At the optB88-vdW level, a CoPd(110) slab (space group Pmmm) (6.4 Å slab) shows a net moment of 1.1 μB per atom. At the MACE-MPA-0 (machine-learned potential) level, InAlS3 (space group R3c) shows a volume of 20 Å³ per atom. According to Tersoff (force field), a SiO2(010) slab (space group Cc) (13.2 Å slab) has a surface energy of 1.6 J/m². In the lab, SiO2 (amorphous) shows a mean surface energy of 0.259 J/m² (296 K, heat of solution). According to PBE0@PBE, a tetragonal TlSe(101) slab (10.8 Å slab) has a computed smallest direct gap of 2.339 eV. Experiment gives bulk TlSe (I4/mcm) a smallest direct gap of 0.99 eV (in the basal plane, polarised optical measurement). According to PET-MAD-S 1.6 (machine-learned potential), C substituting for N (next to 3 La, 1 N and 3 Ti) in La2TiMoN4 (space group P-6m2) (1 in 16) has a substitution energy of 2.5 eV. According to WC, the (110) surface of Heusler LiPd2Ge (space group Fm-3m) (10.6 Å film) has a work function of 4.2 eV. According to GGA-PBEsol, a CuTiO2(11-20) slab (space group R-3m) (4.4 Å slab) has a work function of 3.5 eV. According to PET-OMAD-S (machine-learned potential), Mg2SnZn3S3Se3 (space group P31m) has a volume of 24 Å³ per atom. According to GGA-PBE, a TiNbO4(100) slab (space group P-42_1m) (4.8 Å slab) has a net moment of 0.1 μB per atom. At the rVV10 level, chromium substituting for tungsten in 2H-WS2 (space group P6_3/mmc) (1 of 8 replaced) (remark: doubtful) shows a substitution energy of 0.6 eV. According to GGA-PBE, KNaNb2O6 (space group P4/mmm) (remark: doubtful: it includes the strain energy of another functional's geometry) has an energy of mixing from NaNbO3 and KNbO3 in the P4/mbm structure of 6.229 meV/atom. At the GGA-PBEsol level, L12 Pd3Pt (remark: doubtful) shows an energy of mixing from Pt and Pd in the Fm-3m structure of -18.68 meV/atom. At the GGA-PBEsol level, the (11-20) surface of Mg3ZnO4 (space group R-3m) (6.0 Å film) shows a mean distance to the nearest neighbour of 1.998 Å, a distance between the film's outermost nuclei of 4.458 Å and a shortest distance between two atoms of 1.974 Å. At the DFT-LDA level, a PtNiSi2(100) slab (space group Pmn2_1) (3.5 Å slab) shows a surface energy of 2.1 J/m². According to PET-OMat-S (machine-learned potential), P substituting for N (next to 4 Hf and 2 Zr) in HfZrN2 (space group P-1) (1 in 16) has a substitution energy of 3.1 eV. At the GGA-PBEsol level, a Sn2STe(11-20) slab (space group R-3m) (6.4 Å slab) shows a computed band gap of 0.0 eV. At the DFT-LDA level, a MnP-type NiSi(001) slab (8.4 Å slab) shows a density of states within about 0.2 eV of the Fermi level of 0.486 states/eV per atom. According to vdW-DF2, the (100) surface of matlockite-type SrFCl (space group P4/nmm) (10.4 Å film) (remark: doubtful: it includes the strain energy of another functional's geometry) has a surface energy of 0.7 J/m². At the GGA-PBE level, gallium substituting for silicon in 2H-SiC (space group P6_3mc) (1 of 18 replaced) shows a computed widest gap near the Fermi level of 2.302 eV and a computed gap between filled and empty levels of 0.000 eV. As measured, undoped SiC (2H, P63mc) has a band gap of 3.33 eV (indirect). At the HSE level, Zn substituting for In in Sc2InN3 (space group P-3m1) (under +3% of biaxial strain in the (0001) plane ({111} on the underlying cubic axes), 1 in 4) (remark: doubtful) shows a net spin moment of the cell of 0.250 μB and a largest spin moment on one atom of 0.039 μB. According to PBE+D3(BJ), BiSb3I12 (space group R3) has a volume of 41 Å³ per atom. According to GGA-PBEsol, a Ni3Fe(100) slab (space group I4/mmm) (5.2 Å slab) has a mean distance to the nearest neighbour of 2.423 Å, a distance between the film's outermost nuclei of 3.470 Å and a shortest distance between two atoms of 2.417 Å. At the GGA-PBE level, a neutral ruthenium-on-platinum antisite defect in Ru2Pt (space group R32) (cell size N_atoms = 24) shows a density of states within about 0.4 eV of the Fermi level of 1.081 states/eV per atom. At the GGA-PBE level, Na3Ta2SbO9 (space group P-3m1) (remark: doubtful: it includes the strain energy of another functional's geometry) shows an energy of formation of -2.2 eV per atom. At the PW91 level, an α-Fe(111) slab (7.3 Å slab) shows a work function of 3.4 eV. In experiments on it, the work function is 4.81 eV (bcc, single crystal, (111) face, photoemission). According to PET-OMat-S (machine-learned potential), NbWSi4 (space group Cmmm) has a shear modulus (Hill average) of 137.7 GPa, a Young's modulus (Hill average) of 332.6 GPa, a Poisson's ratio (Hill average) of 0.208, a longitudinal speed of sound in a polycrystal of 7.019 km/s, a transverse speed of sound in a polycrystal of 4.264 km/s and an elastic Debye temperature of 579.0 K. At the AM05 level, a neutral sodium-on-nickel antisite defect in Na2NiO2 (space group Immm) (cell size N_atoms = 35) shows a computed widest gap near the Fermi level of 0.632 eV and a computed gap between filled and empty levels of 0.000 eV. At the HSE06@PBE level, a 2D form of Hf3ZrS8 (space group P2/m) (N = 2 layers) shows a computed band gap of 2.0 eV. According to WC, a neutral hafnium interstitial in tetragonal HfO2 (+3% biaxial strain in the (001) plane, 24-atom supercell) has a computed widest gap near the Fermi level of 2.371 eV and a computed gap between filled and empty levels of 0.824 eV. Measurements on undoped HfO2 (phase not stated) find a band gap of 5.93 eV. According to r²SCAN, Y4SbAsS3 (space group P-6m2) has a highest zone-centre vibration of the computed cell of 353.2 cm⁻¹ and an energy of mixing from Y4As2S3 and Y4Sb2S3 in the P-6m2 structure of 24.04 meV/atom. At the SevenNet-0 (machine-learned potential) level, the (110) surface of CoPtAuCu (space group Pmm2) (4.4 Å film) shows a surface energy of 1.3 J/m². According to HSE06@PBE, the (100) surface of InCl (space group Cmcm) (6.4 Å film) has an ionization potential of 5.7 eV.